Computed values

rhombohedral BaBiO$_{3}$, uniaxial strain ε = +0.8% along [0001] by DFT (PBEsol) (remark: without LO-TO splitting) -> top zone-centre optical mode 478 cm^-1 [observed: unstrained BaBiO3 (monoclinic distorted perovskite, C2/m): highest zone-centre phonon = 570 cm⁻¹ (Raman scattering)]
NbO (P-6m2) by MACE-MPA-0 (machine-learned potential) -> formation enthalpy -1.64 eV/atom [observed: NbO (Pm-3m): formation enthalpy = -405.8 kJ/mol (298 K)]
orthorhombic In$_{3}$AlSb$_{4}$ (Pmm2, #25) by DFT-LDA -> mean atomic volume 32.6 Å3/atom
tetragonal Rh$_{3}$Sb (I4/mmm, #139) by PET-OMat-S (machine-learned potential) -> Hill shear modulus 53.32 GPa, VRH Young's modulus 146.6 GPa, C11 231.4 GPa, C12 181.6 GPa, C13 168.1 GPa, C33 262.4 GPa
tetragonal HfTaNbRu$_{3}$ (P4mm, #99) by MACE-MPA-0 (machine-learned potential) -> Hill shear modulus 44.09 GPa, VRH Young's modulus 122.2 GPa, C11 266.4 GPa, C12 128.0 GPa, C13 153.8 GPa, C33 210.2 GPa
monoclinic MgTiO$_{3}$ (C2/m, #12) by r2SCAN meta-GGA -> orientationally averaged effective hole mass (harmonic average) 2.534 m0
rhombohedral C$_{5}$Bi$_{4}$ (R3c, #161) by PBEsol+D3(BJ) (remark: doubtful: it relaxed to a cell whose proportions differ from the given one's by over 8%) -> computed energy band gap 0.00 eV
tetragonal CdS (P4$_{2}$/mnm, #136), uniaxial strain ε = -1.2% along [110] by PET-MAD-S 1.6 (machine-learned potential) -> strain energy 0.417 meV/atom, uniaxial stress (tension positive) -0.406 GPa
monoclinic CuBO$_{2}$ (C2/m, #12) by DFT (PBEsol) -> mass density 4.066 g/cm3, average nearest-neighbor distance ⟨d$_{NN}$⟩ 1.576 angstrom, length of lattice vector a 9.202 angstrom, unit-cell edge length b 4.061 angstrom, cell length c 5.090 angstrom, ∠(a, c) of the conventional cell 114.0 deg
tetragonal RhAlCu$_{4}$ (P4/mmm, #123) by BEEF-vdW -> mean atomic volume 13.0 Å3/atom
triclinic Ag$_{2}$GaBSSe$_{3}$ (P1, #1), biaxially strained by +2% in the (001) plane, cell otherwise fixed by r2SCAN meta-GGA (remark: without LO-TO splitting) -> top zone-centre optical mode 574 cm^-1
rhombohedral GaSb$_{3}$Se$_{4}$Te$_{2}$ (R3m, #160), +0.8% isotropic strain within the (0001) plane by r2SCAN+rVV10 -> out-of-plane strain ε$_{⊥}$ for the (0001) orientation -0.880 %